First-principles data

KHgSnF6 [P1] by r²SCAN => formation energy per atom -2.50 eV/atom
Tl2BaS2 [R-3m] by r2SCAN+rVV10 => Fröhlich polaron coupling constant α_h of valence-band holes 1.22, hole Fröhlich polaron binding energy E_pol 33.1 meV, static relative permittivity ε_s entering the polaron model 16.9, average energy of the polar LO modes 27 meV
Ba2Mn2AuP3 [P3m1] by r2SCAN+rVV10 => crystallographic density D_x 5.89 g/cc, cohesive energy 4.19 eV/atom, Fermi-level density of states 0.142 per eV per atom
yttrium iodide [R-3] by r2SCAN+rVV10 => net magnetization 0.00 μB/atom
CsSiI3 [R3m] by GGA-PBE => mean atomic volume 44.5 Å³ per atom
Au2PbSb [Pmc21] by GGA-PBEsol => formation energy per atom -0.05 eV/atom
Mg5Al4Pb3C4 [R-3m], NSP calculation by r2SCAN+rVV10 => crystallographic density D_x 5.68 g/cc, cohesive energy 4.14 eV/atom, Fermi-level density of states 0.072 per eV per atom
RaRu2Sb2 [I4/mmm] by anisotropic Eliashberg theory in PBEsol => superconducting transition temperature from anisotropic Eliashberg theory 0.0 K
YTeBr [P21/m] by HSE => theoretical E_g 2.16 eV
GaGeTe [P-3m1] by r2SCAN+rVV10 => mean atomic volume 29.6 Å³ per atom
RbAs [P212121] by r²SCAN => mean atomic volume 35.0 Å³ per atom [expt.: volume = 34.27 Å³/atom (diffraction)]
cubic perovskite lithium barium hydride by HSE => theoretical E_g 3.26 eV
Na2SrTa2O7 [I4/mmm] by r²SCAN => vertical energy spacing from the valence band edge to the next band below 0.08 eV, closest approach in energy of the next band to the lowest conduction band in the vicinity of the CBM 0.09 eV, smallest separation ΔE_min to the next band for near-edge hole states 0.00 eV
Li2Ba2MoO6 [C2/m], no spin by r²SCAN => theoretical E_g 2.78 eV
Ca3Hg4Po [R-3m] by GGA-PBEsol => crystallographic density D_x 8.63 g/cc, Fermi-level density of states 0.35 per eV per atom
KMg4As3 [P4/mmm] by r²SCAN => crystallographic density D_x 2.94 g/cc, cohesive energy 2.83 eV/atom
Zr2ONCl2 [R3m] by r2SCAN+rVV10 (remark: the magnetic order is undecided) => net magnetization 0.00 μB/atom
SnICl [Pca21] by rev-vdW-DF2 => mean atomic volume 32.1 Å³ per atom
OsReO6 [Fm-3m] by r²SCAN => mean atomic volume 13.1 Å³ per atom
SrPtSiN [P4/nmm] by r²SCAN => minimum plasma frequency over all directions 2.62 eV, largest principal value of the plasma frequency tensor 3.45 eV, square root of the Fermi-surface average of v_F² 5.88 10⁵ m/s, electron mean free path–resistivity product λρ_0 28.8 10⁻¹⁶ Ω m², ρλ along the best axis 25.1 10⁻¹⁶ Ω m², ρλ figure of merit along the least favorable axis 40.8 10⁻¹⁶ Ω m²
CaSnP2 [I-42d] by HSE => theoretical lowest direct bandgap 2.10 eV
vacancy-ordered double perovskite cesium platinum iodide by r²SCAN => crystallographic density D_x 5.25 g/cc, energy relative to the most stable decomposition products -77 meV/atom, cohesive energy 2.59 eV/atom
BaB2S4 [I422] by r2SCAN+rVV10 => crystallographic density D_x 3.22 g/cc, cohesive energy 5.01 eV/atom
Tl2BiF7 [Cm] by r²SCAN => crystallographic density D_x 7.35 g/cc, energy relative to the most stable decomposition products 13 meV/atom, cohesive energy 3.50 eV/atom